Formula & Space group & Case & experiment & Method & Volume [Å³/atom] \\
\hline
GaRbTe$_{2}$ & P6$_{3}$/mmc & - & - & GGA-PBEsol & 31.6 \\
GaAl2As3 & P3m1 & -2% biaxial strain in the (11-20) plane & - & PET-OMAD-S (machine-learned potential) & 22.2 \\
C$_{4}$MoSi$_{3}$ & P3m1 & - & - & PET-MAD-S 1.6 (machine-learned potential) & 10.9 \\
Fe2PtNi & I4/mmm & - & - & GGA-PBEsol & 12.1 \\
rock salt InTe & - & 3 GPa & InTe (Fm-3m) at ambient pressure: volume 29.22 Å³/atom (diffraction) & PBE+D3 & 28.3 \\
CoNi$_{3}$Si$_{4}$ & R3 & - & - & r²SCAN+rVV10 & 10.8 \\
Ga5InN6 & P3m1 & +0.5% biaxial strain in the (0001) plane & - & PET-MAD-S 1.6 (machine-learned potential) & 12.1 \\
SnTe$_{8}$W & P422 & - & - & PET-OMat-S (machine-learned potential) & 34.5 \\
RuSiZr & P$\bar{6}$2m & 12 GPa & RuSiZr (P-62m) at ambient pressure: volume 15.78 Å³/atom (diffraction) & GGA-PBEsol & 14.8 \\
NaLiTa2S6 & R32 & at 10 GPa & - & GGA-PBEsol & 17.9 \\
Si$_{9}$Sn & I$\bar{4}$m2 & - & - & GFN1-xTB (tight binding) & 22.8 \\
ZrTiO4 & P-4m2 & - & - & LDA & 10.1 \\